Simulation summary

Crystal & Symmetry & experiment & Theory & Result \\
\hline
NiCoFe & P4/mmm & NiCoFe (alloy, Fm-3m): Young's modulus = 174 GPa (isotropic average from single-crystal sound velocities); NiCoFe (Fm-3m): shear modulus = 60 GPa (polycrystal) & MACE-MPA-0 (machine-learned potential) & arithmetic mean of the Voigt and Reuss shear moduli 78.31 GPa; VRH Young's modulus 204.9 GPa; elastic tensor component C$_{11}$ 317.0 GPa; elastic tensor component C$_{12}$ 71.40 GPa; elastic tensor component C$_{13}$ 144.6 GPa; elastic tensor component C$_{33}$ 251.0 GPa \\
RbSnCl3 & P21/m & - & DFT-LDA & calculated electronic band gap 2.97 eV \\